With PBEsol, we obtain for LiPtAl2 [Fm-3m] a G-modulus of 67 GPa and a Young's modulus of 173 GPa.
With diffusion Monte Carlo on cohesion (with LDA's fixed nodes, against r2SCAN), we obtain for rock-salt strontium selenide a ΔE_coh (DMC − DFT) of 0.02 eV atom⁻¹.
With r²SCAN, we obtain for magnesium zirconate(0001) surface [R-3] an ionization potential (IP) of 6.1 eV.
Calculations on Mn3ZnC [Pm-3m] with r2SCAN+DMFT at 600 K with a fixed double counting yield a magnetic-ion share of the DMFT DOS at the gap edge where that share is smaller (0 if gapless or if a wide band sets the gap) of 0.00 % and a DMFT lasting moment m averaged over the Mn sites of 2.24 μ_B.
Calculations on Mg3RuO6 [R-3] with r²SCAN yield a maximum atomic magnetic moment μ_max of 1.25 μ_B, a saturation magnetization of 0.22 T, a magnitude of the spin polarisation of the Fermi-level density of states of 100 % and an E(lowest non-FM order) − E(FM) of 43 meV per magnetic atom.
In the lab, Al4CO4 (Cmc21) shows a volume of 12.46 Å³/atom (diffraction). Calculations on aluminum tetraoxycarbide [Cmc21] with the RPA on the volume (on r2SCAN's orbitals) yield a RPA equilibrium volume of 12.55 Å³/atom.
Calculations on AgZn2AlTe4 [I-42m] with r²SCAN yield a calculated bandgap of 1.6 eV.
With r²SCAN, we obtain for Nb3Fe5Co3Al [P3m1] a net spin moment of 1.2 Bohr magnetons per atom.
With r2SCAN+rVV10, we obtain for BaCaTe4(112) surface [P4/nbm] an ionization potential (IP) of 4.1 eV.
Calculations on the (11-23) surface of 6H-BaTcO3 [P63/mmc] with r²SCAN yield a surface formation energy of 1.4 J/m².
Calculations on Hg3Te2Cl2 [I213] with derived from G0W0 from HSE06 yield a G0W0 correction to the HSE06 band gap of 0.60 eV.
Calculations on BaRh2Si9 [C2/c] with r²SCAN yield a calculated bandgap of 0.1 eV.
Calculations on Ba2ScSbO6 [Fm-3m] with r2SCAN+rVV10 yield a bulk modulus B of 159 GPa.
Calculations on tin tetraborate(010) surface [Pmn21] with r²SCAN yield a surface formation energy of 0.6 J/m².
Calculations on SmNpO4 [R-3m] with r²SCAN (remark: 4f moments left out) yield a net spin moment of 0.3 Bohr magnetons per atom.
With r²SCAN, we obtain for chalcopyrite ZnGeSb2 [I-42d] a ΔE_f of -0.1 eV atom⁻¹.